Simulation summary

Al4P3As (Amm2), on the lattice of Al4P3Sb | B3LYP | computed VBM–CBM gap 2.95 eV
tetragonal Ba₂YTi₃O₈ (P4/mmm) | DFT (PBEsol) (remark: doubtful: it includes the strain energy of another functional's geometry) | formation energy per atom -3.12 eV/atom
cubic MnNiGaSn (F-43m) | PET-OMat-S (machine-learned potential) (remark: without LO-TO splitting) | top zone-centre optical mode 167 cm⁻¹
ZrTiSn₂S₈, isolated sheet, biaxial in-plane strain ε = +3% | DFT (PBE) | energy relative to the unstrained structure 15.24 meV/atom | avg. in-plane σ2D (tension > 0) 2.158 N/m
orthorhombic chromium sulfur bromide (Pmmn), FM state | LDA (VWN) | largest on-site spin moment 2.737 μ_B; vs experiment: CrSBr (orthorhombic FeOCl-type, Pmmn): ordered moment = 3.09 μB (for Cr, 1.8 K, neutron powder diffraction)
trigonal manganese germanium nitride (P3m1) | HSEsol (remark: not the ground state) | computed VBM–CBM gap 0.00 eV; vs experiment: MnGeN2 (Pna21): band gap = 2.5 eV (powder, diffuse reflectance)
hexagonal vanadium diphosphide (P6/mmm) | DFT (PBEsol) (remark: doubtful) | average vF 4.673 10⁵ m/s
Pb2BrI3 (P3m1) | r2SCAN+D3(BJ) | computed minimum direct energy gap 2.566 eV
orthorhombic MgCdW₂O₆ (Pmn2₁) | DFT (PBEsol) | cell volume per atom 10.8 A^3/atom
hexagonal TiNb₃C₂N₂ (P-6m2) | DFT (r2SCAN) | computed VBM–CBM gap 0.00 eV
LaNbO4 (P-4m2), at 12 GPa | PET-OMat-S (machine-learned potential) | cell volume per atom 12.0 A^3/atom; vs experiment: LaNbO4 (C2/c) at ambient pressure: volume = 13.85 Å³/atom (diffraction)
trigonal lanthana (P-3m1), -2.4% (10-10) biaxial strain | DFT (LDA) (remark: without LO-TO splitting) | top zone-centre optical mode 457 cm⁻¹; vs experiment: unstrained La2O3 (P-3m1): highest zone-centre phonon = 408 cm⁻¹ (single crystal, Raman spectroscopy)